When Rb2TeO2F4 (space group I4/m, No. 87) (under uniaxial strain of -1.5% in the [100] direction) is calculated with DFT-HSE06, the theoretical Eg (direct) is 5.384 eV, the median optical excitation energy is 14.95 eV, the strain-induced change in total energy is 0.349 meV/atom and the uniaxial stress (+ tensile, − compressive) is -0.207 GPa.
When Cu4La4O4SSe3 (space group P4mm, No. 99) is calculated with DFT-HSE06, the theoretical Eg (direct) is 2.800 eV and the harmonic average of the effective mass of holes over crystal directions is 0.641 mₑ.
We ran DFT-HSE06 on SnZnK2Se4 (space group I-42m, No. 121) (cell parameters taken from Tl2ZnSnSe4) and found that its theoretical Eg (direct) is 2.904 eV.
We ran DFT-r2SCAN on C10H8ClNO2S (space group P-1, No. 2) and found that its theoretical Eg (direct) is 4.294 eV.
When ordered HgGe0.5Si0.5P2 (space group I-4, No. 82) is calculated with DFT-HSE06, the theoretical Eg (direct) is 1.495 eV.
We ran DFT (LDA) on Al4CO4 (space group Cmc21) and found that its theoretical Eg (direct) is 3.894 eV.
We ran DFT-HSE06 on In2Al6AsPSb6 (space group Cm) (-4.5% biaxial strain in the (001) plane, other dimensions held) and found that its theoretical Eg (direct) is 0.663 eV and its average of the two in-plane principal stresses (tension taken as positive) is -7.599 GPa.
We ran r2SCANh on ordered AgSn0.5Si0.5Te2 (space group P1, No. 1) (under uniaxial strain of +3% in the [010] direction) and found that its theoretical Eg (direct) is 0.886 eV.
We ran evGW0@r2SCAN on LaSO (space group Cmce, No. 64) and found that its theoretical Eg (direct) is 4.114 eV.
We ran DFT-r2SCAN on Mg6SSeTe4 (space group P3m1, No. 156) (+2.25% [0001]/[11-20] shear strain) and found that its theoretical Eg (direct) is 2.403 eV.
We ran evGW0@PBEsol on PtSn2HfS8 (space group P3m1, No. 156) ((0001) in-plane biaxial strain of +3.6%) and found that its theoretical Eg (direct) is 2.044 eV and its median optical excitation energy is 5.173 eV.
When AgCsS3 (space group C2/c, No. 15) ((001) in-plane biaxial strain of +2%) is calculated with revM06, the theoretical Eg (direct) is 4.258 eV.
When Cd3Pb3SSe5 (space group P3m1, No. 156) is calculated with M06-SX, the theoretical Eg (direct) is 1.299 eV.
We ran DFT-HSE06 on Pb5CdS2Se4 (space group P1, No. 1) and found that its theoretical Eg (direct) is 1.012 eV.
When CdZn2Sn3Se3Te3 (space group P31m, No. 157) is calculated with HSE12s, the theoretical Eg (direct) is 1.722 eV.
We ran DFT-HSE06 on AgRb2F5 (space group P4/mmm, No. 123) (under uniaxial strain of -0.5% in the [100] direction) (remark: doubtful) and found that its theoretical Eg (direct) is 0.429 eV.
We ran DFT-HSE06 on silver hydride (space group P6_3mc, No. 186) and found that its theoretical Eg (direct) is 2.855 eV.
We ran evGW@r2SCAN on AlHg2CuTe4 (space group Pmn2_1, No. 31) (under uniaxial strain of -2% in the [100] direction) and found that its theoretical Eg (direct) is 0.590 eV and its median optical excitation energy is 3.769 eV.
When Bi3Sr4Li4Sb (space group I4mm, No. 107) (+1.5% axial strain along [100] at fixed cross-section) is calculated with GW (G0W0 from r2SCAN), the theoretical Eg (direct) is 1.508 eV.
We ran DFT-HSE06 on PbCaTe2 (space group P4/mmm, No. 123) and found that its theoretical Eg (direct) is 1.401 eV, its Voigt–Reuss–Hill shear modulus is 24.65 GPa, its Hill Young's modulus EH is 61.61 GPa, its elastic modulus C11 is 74.74 GPa, its elastic modulus C12 is 39.41 GPa and its elastic modulus C13 is 10.64 GPa.
We ran PBEsol0 on Cs4MgCdSi2 (space group C2/m) and found that its theoretical Eg (direct) is 1.329 eV.
We ran DFT-r2SCAN on beta-magnesium molybdate (-2.25% biaxial strain parallel to (001), zero out-of-plane strain) and found that its theoretical Eg (direct) is 4.018 eV. As measured, MgMoO4 (C2/m) has an optical gap of 4.97 eV (the energy at which the edge's Urbach tails converge, from 100 to 500 K, by optical absorption, on a single crystal).
When AgHgSI (space group Pmma) (+2.4% biaxial strain in the (001) plane, other dimensions held) is calculated with DFT-PBEsol (remark: doubtful: it relaxed to a cell whose proportions differ from the given one's by over 8%), the theoretical Eg (direct) is 1.220 eV.
When ordered Mg0.25Cd0.75S0.5Se0.5 (space group R3m, No. 160) ((0001) in-plane biaxial strain of +1%) is calculated with DFT-HSE06, the theoretical Eg (direct) is 1.308 eV, the strain-induced change in total energy is 1.462 meV/atom and the average of the two in-plane principal stresses (tension taken as positive) is 1.290 GPa.
When Cd2PbSnBr4I4 (space group P-1, No. 2) ((100) in-plane biaxial strain of +1.5%) is calculated with r2SCAN+rVV10, the theoretical Eg (direct) is 2.684 eV.
When Sn2TiS3Se3 (space group R3, No. 146) (+2% axial strain along [11-20] at fixed cross-section) is calculated with HSE06+D3, the theoretical Eg (direct) is 1.294 eV, the strain-induced change in total energy is 2.902 meV/atom and the uniaxial stress (+ tensile, − compressive) is 2.084 GPa.
We ran DFT-HSE06 on TlRbP (space group C2/m, No. 12) and found that its theoretical Eg (direct) is 0.437 eV.
When scheelite-type lutetium orthovanadate (space group I4_1/a, No. 88) is calculated with DSH, the theoretical Eg (direct) is 5.222 eV and the median optical excitation energy is 9.596 eV. When LuVO4 (I41/amd) is measured, the band gap is 3.8 eV (single crystal).
When C8H6S2 (space group P2_1/c, No. 14) is calculated with DD-r2SCANH, the theoretical Eg (direct) is 4.851 eV.
When SnIrZrLi (space group F-43m, No. 216) is calculated with DD-PBE0, the theoretical Eg (direct) is 2.292 eV.
When Mg2Hg2Zn3CdS8 (space group Pm) is calculated with DFT-HSE06, the theoretical Eg (direct) is 1.972 eV and the median optical excitation energy is 7.096 eV.
When Al2TeO6 (space group P-31m, No. 162) is calculated with DFT-HSE06, the theoretical Eg (direct) is 3.760 eV and the harmonic average of the effective mass of holes over crystal directions is 0.978 mₑ.